PBE run on Hf2TiGeSi4 (Pm) finished: a = 5.294 Å, cell parameter along the b axis = 3.596 Å, cell parameter along the c axis = 7.093 Å, mass density = 7.253 g/cc, nearest-neighbor distance averaged over all atoms = 2.511 Å, interaxial angle β in the conventional cell = 90.03 degrees
PBE+U run on rhombohedral BaAs2V2O8 (#148) finished: a = 5.106 Å, cell parameter along the c axis = 24.34 Å
LDA run on rhombohedral MgSc4CdAl2 (#166), (10-10) biaxial strain, ε = -2% finished: a = 4.814 Å, cell parameter along the c axis = 23.04 Å, mass density = 4.062 g/cc, nearest-neighbor distance averaged over all atoms = 2.868 Å, shortest Cd–neighbor distance in the first coordination shell = 2.859 Å, maximum distance from Cd to its first-shell neighbors = 2.928 Å
PBE run on tetragonal Ni2AuSn (#123), (001) biaxial strain, ε = +3.6% finished: a = 4.284 Å, cell parameter along the c axis = 3.300 Å, mass density = 11.87 g/cc, nearest-neighbor distance averaged over all atoms = 2.704 Å, shortest Au–neighbor distance in the first coordination shell = 2.704 Å, maximum distance from Au to its first-shell neighbors = 3.029 Å
PBEsol run on triclinic La3Y3TaNbO14 (#1), (001) biaxial strain, ε = -1.6% finished: a = 6.396 Å, cell parameter along the b axis = 6.416 Å, cell parameter along the c axis = 7.681 Å, mass density = 6.644 g/cc, nearest-neighbor distance averaged over all atoms = 2.085 Å, shortest O–neighbor distance in the first coordination shell = 1.958 Å
LDA run on trigonal Ba3SrTa2O9 (#164), (0001) biaxial strain, ε = -4.5% finished: a = 5.609 Å, cell parameter along the c axis = 7.979 Å, mass density = 7.681 g/cc, nearest-neighbor distance averaged over all atoms = 2.138 Å, shortest O–neighbor distance in the first coordination shell = 1.886 Å, maximum distance from O to its first-shell neighbors = 2.073 Å [expt.: unstrained Ba3SrTa2O9 (P-3m1): a = 5.95, c = 7.47 Å (powder)]
PBEsol run on Cs2Ni3P2I2 (Fmm2), +0.5% biaxial strain in the (100) plane finished: a = 6.280 Å, cell parameter along the b axis = 15.01 Å, cell parameter along the c axis = 10.93 Å, mass density = 4.884 g/cc, nearest-neighbor distance averaged over all atoms = 2.593 Å, shortest Cs–neighbor distance in the first coordination shell = 3.622 Å
PBE run on hexagonal zirconium nitride (#194), under uniaxial strain of -2% in the [1-100] direction finished: a = 3.151 Å, cell parameter along the c axis = 5.515 Å, mass density = 7.280 g/cc, nearest-neighbor distance averaged over all atoms = 2.270 Å, shortest Zr–neighbor distance in the first coordination shell = 2.270 Å, maximum distance from Zr to its first-shell neighbors = 2.302 Å [expt.: unstrained ZrN (cubic, Fm-3m): density 7.09 g/cm³ (298 K)]
PBE run on monoclinic TiMo2NiGe8 (#6), (010) biaxial strain, ε = -2% finished: a = 6.458 Å, cell parameter along the b axis = 3.554 Å, cell parameter along the c axis = 8.326 Å, mass density = 7.668 g/cc, nearest-neighbor distance averaged over all atoms = 2.554 Å, shortest Ti–neighbor distance in the first coordination shell = 2.569 Å
rev-vdW-DF2 run on orthorhombic MoReS3Se (#25), (010) biaxial strain, ε = -2.4% finished: a = 3.084 Å, cell parameter along the b axis = 12.70 Å, cell parameter along the c axis = 5.399 Å, mass density = 7.181 g/cc, nearest-neighbor distance averaged over all atoms = 2.418 Å, shortest Se–neighbor distance in the first coordination shell = 2.533 Å
PBE+D3(BJ) run on hexagonal PbSi4C7 (#174), 2 GPa finished: a = 5.322 Å, cell parameter along the c axis = 6.286 Å, mass density = 4.348 g/cc, nearest-neighbor distance averaged over all atoms = 1.692 Å, shortest Pb–neighbor distance in the first coordination shell = 2.177 Å, maximum distance from Pb to its first-shell neighbors = 2.177 Å
PBE run on monoclinic HfTa2Nb4N7 (#12) finished: a = 10.31 Å, cell parameter along the b axis = 3.107 Å, cell parameter along the c axis = 9.618 Å, mass density = 10.94 g/cc, nearest-neighbor distance averaged over all atoms = 2.185 Å, interaxial angle β in the conventional cell = 95.39 degrees
PBE run on orthorhombic InCu3O2 (#51) finished: a = 7.067 Å, cell parameter along the b axis = 5.854 Å, cell parameter along the c axis = 4.660 Å, mass density = 5.813 g/cc, nearest-neighbor distance averaged over all atoms = 1.953 Å
PBE run on tetragonal MnFe4B2P (#140) finished: a = 5.468 Å, cell parameter along the c axis = 10.29 Å
PBE run on molybdenum trioxide, sheet, uniaxial strain ε_yy = +0.5%, y in-plane and ⊥ shortest lattice vector finished: a = 3.677 Å, cell parameter along the b axis = 3.949 Å, nearest-neighbor distance averaged over all atoms = 1.766 Å, geometric thickness (center to center of the outermost atoms) = 6.373 Å, shortest Mo–neighbor distance in the first coordination shell = 1.680 Å, maximum distance from Mo to its first-shell neighbors = 2.214 Å
LDA run on AlInO3 (R3c) finished: a = 5.100 Å, cell parameter along the c axis = 13.19 Å, mass density = 6.365 g/cc, nearest-neighbor distance averaged over all atoms = 1.916 Å, shortest O–neighbor distance in the first coordination shell = 1.874 Å, maximum distance from O to its first-shell neighbors = 2.264 Å